Simulation summary

TaC (P6_3/mmc), starting prototype: wurtzite by PBEsol -> B_0 269 GPa [measured: TaC (Fm-3m): bulk modulus = 344 GPa (room-temperature experiment of Brown et al. 1966)]
K3Ru2OBr10 (I4/mmm) by MACE-MPA-0 (machine-learned potential) -> B_0 14 GPa
CoCuIn3 (P3m1) by PET-OMat-S (machine-learned potential) -> B_0 83 GPa
ordered Ge1.5Si1.5N4 (C2) by PET-OMAD-S (machine-learned potential) -> B_0 221 GPa